Simulation summary

beta-AlGaO3 [C2/m], Zn substituting for Al, 25% Zn | HSEsol | computed widest gap near the Fermi level: 3.801 eV | net spin moment of the cell: 1 μB | largest spin moment on one atom: 0.277 μB [measured: AlGaO3 (alloy, R-3c): band gap = 6.45 eV (film, XPS energy-loss onset)]
monoclinic Al5 Ga1 N6 [Cm, No. 8], H$_{\mathrm{i}}$ (q = 0) center, 36-atom cell, from the pure elements | LDA (remark: doubtful: it includes the strain energy of another functional's geometry) | formation energy: 2.9 eV
monoclinic Be1 Mg3 O4 [Cm, No. 8] | PBE | electron effective mass: 0.37 m_e
(001)-oriented monoclinic Mg2 Zn1 surface [C2/m, No. 12], 7.1 Å film | PBEsol (remark: doubtful: the k-mesh, or the interpolation on it, may be too coarse) | density of states within about 0.2 eV of the Fermi level: 0.472 states/eV per atom
tausonite (SrTiO$_3$), Ti$_{\mathrm{Sr}}$ (q = 0) center, 40-atom cell | PBEsol | net spin moment of the cell: 1.983 μB | largest spin moment on one atom: 1.412 μB
Cd2P2O7 [C2/m], neutral O vacancy (site 1 of 3), 33-atom cell | PBE | mean outward shift of the defect site's first shell of neighbours: -0.189 Å | largest shift of a host atom: 0.191 Å
(100)-oriented tetragonal Al1 As2 Ga2 N1 surface [I$\bar{4}$m2, No. 119], 7.5 Å film | PBEsol | computed band gap: 0.0 eV
monoclinic Ge5 N8 Si1 [Pm, No. 6], Va$_{\mathrm{N}}$ (q = 0) center (site 4 of 8), 28-atom cell, from the pure elements | PBE | formation energy: 2.3 eV
monoclinic Ge2 Mg1 O5 [Pc, No. 7], P$_{\mathrm{O}}$ center (site 2 of 10), 1 in 20 | PBE | mean distance from the doped site to its 3 nearest neighbours: 2.410 Å | change in volume per atom: 1.692 %
(110)-oriented orthorhombic Co1 Fe2 Ni1 surface [Pmmm, No. 47], 8.1 Å film | LDA | work function: 5.0 eV
D023 HfAl3 [I4/mmm], (100) surface, 10.0 Å film | PBE | density of states within about 0.2 eV of the Fermi level: 0.411 states/eV per atom
(10$\bar{1}$1)-oriented CdI2-type IrTe$_2$ surface, 8.6 Å film | PBE | surface energy: 0.5 J/m2
(010)-oriented monoclinic Cl6 K5 Rb1 surface [C2/m, No. 12], 13.4 Å film | HSE06@PBE | computed band gap: 5.7 eV
Li2SeO4 [P21/c] | r2SCAN | electron effective mass: 0.72 m_e
bct Sn [I4/mmm, No. 139], In$_{\mathrm{Sn}}$ center, 1 in 32 | r2SCAN (remark: doubtful: it includes the strain energy of another functional's geometry) | substitution energy: 0.0 eV
(11$\bar{2}$0)-oriented rhombohedral Pb2 S1 Se1 surface [R$\bar{3}$m, No. 166], 8.5 Å film | PBEsol | electron affinity: 3.5 eV
monoclinic Al1 Cs3 O3 [P2$_1$/c, No. 14] | PBEsol | lattice constant a: 7.799 Å | lattice constant b: 12.83 Å | lattice constant c: 7.087 Å | β of the conventional cell: 114.0 °
(11$\bar{2}$0)-oriented WC-type NbN surface [P$\bar{6}$m2, No. 187], 7.3 Å film | PBE (remark: doubtful: it includes the strain energy of another functional's geometry) | surface energy: 3.0 J/m2
orthorhombic perovskite SrNbO$_3$ | HSE06 | computed band gap: 0.0 eV
(11$\bar{2}$0)-oriented rhombohedral C1 Hf1 N3 Ti3 surface [R3m, No. 160], 6.2 Å film | PBE | surface energy: 2.8 J/m2
monoclinic Al1 In2 N6 Sc3 [C2/m, No. 12], C$_{\mathrm{N}}$ center (next to 2 Al, 1 In and 3 Sc), 8.33% C | LDA | computed widest gap near the Fermi level: 1.166 eV | computed gap between filled and empty levels: 0.000 eV
orthorhombic Hf1 Pt1 Si2 [Pmn2$_1$, No. 31], Hf$_{\mathrm{Pt}}$ (q = 0) center, 32-atom cell | PBEsol | density of states within about 0.4 eV of the Fermi level: 0.346 states/eV per atom
rhombohedral In1 O4 Sc1 Zn1 [R3m, No. 160], Cu$_{\mathrm{i}}$ (q = 0) center, 28-atom cell | PBE | largest shift of a host atom: 0.513 Å
Ni2 S2 Tl1, slab model of the (101) surface, about 7 Å thick, with O for the outermost S | PBE | density of states within about 0.2 eV of the Fermi level: 0.911 states/eV per atom | spin polarisation near the Fermi level: -23.81 % | largest spin moment on one atom: 0.777 μB